compound & space group & case & theory & remark & result & expt. \\
\hline
Co3Ge2 & P-6m2 & - & DFT-LDA & - & density of states within about 0.2 eV of the Fermi energy 1.058 states/eV per atom; spin polarisation of the electronic states near the Fermi level -28.04 %; largest local magnetic moment (spin contribution) 0.452 Bohr magnetons & - \\
In$_3$GaSbAs$_3$ & Pmm2, No. 25 & +1% biaxial strain in the (001) plane & r²SCAN & - & strain energy per atom 1.369 meV per atom; average in-plane normal stress (+ tensile, − compressive) 0.798 GPa & - \\
SrTiO3 & Amm2 & - & PBE+rVV10L & - & mean atomic volume 12.2 Å^3/atom & SrTiO3 (Pm-3m): volume = 11.85 Å³/atom (diffraction) \\
Cs$_3$BrI$_2$ & C2/m, No. 12 & - & PET-OMAD-S (machine-learned potential) & without LO-TO splitting & maximum zone-center phonon frequency (no LO-TO splitting) 75 cm-1 & - \\
Ba$_3$Al$_2$Si$_2$ & Immm, No. 71 & - & GGA-PBEsol & - & density of states within about 0.2 eV of the Fermi energy 0.556 states/eV per atom & - \\
HfTe$_5$ & Cmcm, No. 63 & +2% biaxial strain in the (010) plane & SevenNet-0+D3(BJ) (machine-learned potential) & - & strain energy per atom 5.107 meV per atom; average in-plane normal stress (+ tensile, − compressive) 1.229 GPa & - \\
cubic perovskite CsCdF₃ & - & +1% axial strain in the [110] direction & GGA-PBEsol & - & strain energy per atom 0.238 meV per atom; applied uniaxial stress (σ > 0 for tension) 0.621 GPa & - \\
hcp Cu & - & +1.6% biaxial strain in the (0001) plane & GFN1-xTB (tight binding) & without LO-TO splitting & maximum zone-center phonon frequency (no LO-TO splitting) 152 cm-1 & - \\
LaY$_2$TiO$_6$ & P3m1, No. 156 & - & MACE-MPA-0 (machine-learned potential) & - & lowest zone-centre optic mode frequency (negative when imaginary) -116.1 cm-1 & - \\
ordered Na$_{0.8}$Li$_{0.2}$F & R$\bar{3}$m, No. 166 & +0.5% uniaxial strain along [0001] & PBE+D3 & - & theoretical electronic band gap 6.48 eV & - \\
RhAl$_3$ & P$\bar{6}$m2, No. 187 & - & PET-OMat-S (machine-learned potential) & - & ΔE$_f$ -0.37 eV per atom & - \\
GaAl$_5$PSb$_4$As & Pm, No. 6 & +1.5% biaxial strain in the (100) plane & GGA-PBE & - & a-axis lattice constant 7.307 Å; lattice constant b 4.323 Å; c-axis lattice parameter 10.58 Å; density 3.963 g/cm^3; mean nearest-neighbor separation 2.565 Å; minimum first-shell coordination distance d$_{min}$ of Al 2.449 Å & - \\
FeNiB$_2$ & Pmc2$_1$, No. 26 & +0.75% shear strain between [001] and [010] & GGA-PBEsol & doubtful & density of states within about 0.2 eV of the Fermi energy 0.228 states/eV per atom & - \\
ordered Sn$_{0.25}$Ge$_{0.75}$O$_2$ & P2, No. 3 & -1% uniaxial strain along [001] & optB88-vdW & - & mean atomic volume 10.2 Å^3/atom & - \\
β-MnAu & - & - & SevenNet-0 (machine-learned potential) & - & mean atomic volume 16.8 Å^3/atom & - \\
CdGa$_2$O$_4$ & R3m, No. 160 & - & GGA-PBEsol & - & a-axis lattice constant 5.958 Å; c-axis lattice parameter 16.30 Å; density 6.279 g/cm^3; mean nearest-neighbor separation 1.961 Å & CdGa2O4 (spinel, Fd-3m): density = 6.62 g/cm³ (X-ray density) \\
VW & I4$_1$/amd, No. 141 & -1.5% biaxial strain in the (001) plane & PET-MAD-S 1.6 (machine-learned potential) & - & mean atomic volume 14.6 Å^3/atom & - \\
monoclinic Li$_2$MnO$_3$ & - & - & AM05 & - & magnetization M 0.00 μB/atom & - \\
ordered ZnS$_{0.5}$Se$_{0.5}$ & P6$_3$mc, No. 186 & - & GGA-PBE & - & lowest zone-centre optic mode frequency (negative when imaginary) 47.89 cm-1 & - \\
CsKCrF$_6$ & P6$_3$mc, No. 186 & - & PBE+U & - & a-axis lattice constant 6.134 Å; c-axis lattice parameter 10.26 Å & - \\
PbLa2ZrO6 & P21/c & - & SevenNet-0+D3(BJ) (machine-learned potential) & - & ΔE$_f$ -2.94 eV per atom & - \\
Mg$_2$Sn$_2$HfO$_8$ & C2/m, No. 12 & - & TPSS & doubtful: it includes the strain energy of another functional's geometry & ΔE$_f$ -2.37 eV per atom & - \\
ordered RuGe$_{0.5}$Si$_{0.5}$ & P2$_1$/m, No. 11 & - & GGA-PBE & doubtful: it includes the strain energy of another functional's geometry & ΔE$_f$ -0.37 eV per atom & - \\
hcp Fe & P6$_3$/mmc, No. 194 & +1.12% shear strain between [1-100] and [11-20] & r²SCAN & - & density of states within about 0.2 eV of the Fermi energy 1.115 states/eV per atom; avg. Fermi velocity v$_F$ 3.980 10⁵ m/s & - \\
LuCrO3 & Pnma & at 6 GPa & GGA-PBEsol & not the ground state & largest local magnetic moment (spin contribution) 2.282 Bohr magnetons & LuCrO3 (Pnma) at ambient pressure: ordered moment = 2.51 μB (for Cr, 4.2 K) \\
Hf$_2$N$_2$O & Cmc2$_1$, No. 36 & - & GGA-PBE & - & max. Γ phonon freq. (computed cell) 852.2 cm-1 & - \\
orthorhombic ZnSiN2 & Pna21 & +6.75% shear strain between [010] and [001] & HSE06@PBE & - & theoretical min. direct gap 4.803 eV & - \\
AuInSeTe & R3m & +2.4% uniaxial strain along [0001] & MACE-MPA-0 (machine-learned potential) & - & mean atomic volume 33.6 Å^3/atom & - \\
Ga2InC2 & I4/mmm & - & MACE-MPA-0 (machine-learned potential) & without LO-TO splitting & maximum zone-center phonon frequency (no LO-TO splitting) 397 cm-1 & - \\
WC-type CrC & - & - & GGA-PBEsol & - & mean atomic volume 8.0 Å^3/atom & - \\
TiPtS$_4$ & P2/m, No. 10 & - & PBE0 & - & theoretical electronic band gap 1.59 eV & - \\
InAu$_2$Sb$_3$ & P3m1, No. 156 & - & GGA-PBEsol & - & ΔE$_f$ 0.05 eV per atom & - \\